Experiment gives Pt3Ag (Pm-3m) a volume of 14.83 Å³/atom (diffraction). With PBEsol, we obtain for Pt₃Ag (space group Cmmm, no. 65) an average volume per atom of 15 Å³/atom.
With MACE-MPA-0 (machine-learned potential), we obtain for AuSbAs₂ (space group I-42d, no. 122) a softest optical mode frequency at q = 0 (negative if unstable) of 34.64 cm-1.